Simulation summary

compound, symmetry, case, theory, remark, result, expt.
CSi₃O₈, Fmm2, -, PBEsol, doubtful, hole eff. mass (directional harmonic avg.) 1.450 m_e, -
InCrO3, Pna21, +2.4% biaxial strain in the (100) plane, PBE, -, hole eff. mass (directional harmonic avg.) 2.564 m_e; highest spin magnetic moment among all atomic sites 2.828 μ_B; elastic strain energy 10.86 meV/atom; half-trace of the in-plane stress tensor (compression negative) 6.801 GPa, "InCrO3 (Pnma): ordered moment = 2.5 μB (for Cr, at 1.5 K, by neutron diffraction, on a polycrystal)"
orthorhombic tridymite (silicon dioxide), C222₁, -, SCAN, doubtful, hole eff. mass (directional harmonic avg.) 2.422 m_e, -
HgMg3S4, Cm, -, PBE, doubtful, hole eff. mass (directional harmonic avg.) 0.737 m_e, -
HfZr₂O₆, Immm, at p = 4 GPa, PBEsol, doubtful, hole eff. mass (directional harmonic avg.) 0.697 m_e, -
TiSiC₂, P6₃mc, -, PBEsol, -, hole eff. mass (directional harmonic avg.) 0.716 m_e, -
Y₂Ge₂O₅, P3̄m1, -, PBE, -, hole eff. mass (directional harmonic avg.) 1.544 m_e, -
Pb₂BiTaO₆, Amm2, "+2.4% biaxial strain in (001), no Poisson relaxation", PBE, doubtful, hole eff. mass (directional harmonic avg.) 0.667 m_e, -